At the DD-RSH-CAM level, Pb2TeI2 [R-3m, rhombohedral] shows a theoretical lowest direct bandgap of 2.195 eV.
According to DFT-HSE06, the lithium lanthanum aluminum oxide Li2LaAlO4 [I-42m, tetragonal] has a theoretical lowest direct bandgap of 6.728 eV.
According to DFT-PBEsol, HgZnS2 [Pna21] (+1% biaxial strain in the (001) plane) has a theoretical lowest direct bandgap of 0.651 eV.
At the DFT-PBEsol level, Cu2Ga2SeTe3 [C2] (-2.4% biaxial strain in the (001) plane) shows a theoretical lowest direct bandgap of 0.316 eV.
At the vdW-DF3-opt2 level, CdLi2GeSe2Te2 [C2, monoclinic] shows a theoretical lowest direct bandgap of 1.008 eV.
Experiment gives unstrained SrO (phase not stated) a smallest direct gap of 5.79 eV (2 K, at X). At the DFT-HSE06 level, SrO [P63/mmc] (on the lattice of BaO) shows a theoretical lowest direct bandgap of 3.400 eV.
At the optB88-vdW level, the silver copper cobalt oxide AgCuCo2O4 [P-6m2, hexagonal] (using the AgCuFe2O4 cell parameters) shows a theoretical lowest direct bandgap of 0.402 eV.
At the DFT-HSE06 level, Cs2Li3At5 [C2/m] (+1.2% biaxial strain in the (100) plane) shows a theoretical lowest direct bandgap of 3.729 eV, an energy relative to the unstrained structure of 0.388 meV per atom and an average in-plane normal stress (+ tensile, − compressive) of 0.141 GPa.
As measured, ZrO2 (tetragonal, P42/nmc) has a smallest direct gap of 5.87 eV (film, nanostructure, 5 nm layers in Al2O3 nanolaminate, Al2O3 absorption subtracted, optical transmission and reflection). At the WC level, tetragonal ZrO2 (under uniaxial strain of +3% in the [100] direction, other dimensions fixed) shows a theoretical lowest direct bandgap of 3.863 eV.
At the DFT (LDA) level, the scandium indium aluminum nitride ScInAl2N4 [C2/m, monoclinic] ((100) biaxial strain, ε = +0.8%) shows a theoretical lowest direct bandgap of 2.048 eV.
According to WC, CaHOF [R3m, rhombohedral] ((0001) biaxial strain, ε = +1.6%) has a theoretical lowest direct bandgap of 5.072 eV.
As measured, Ba2BiTaO6 (R-3) has a band gap of 3.2 eV (film, 40 nm, optical absorption). According to DFT-HSE06, Ba2BiTaO6 [R-3] (at 5 GPa) has a theoretical lowest direct bandgap of 3.534 eV.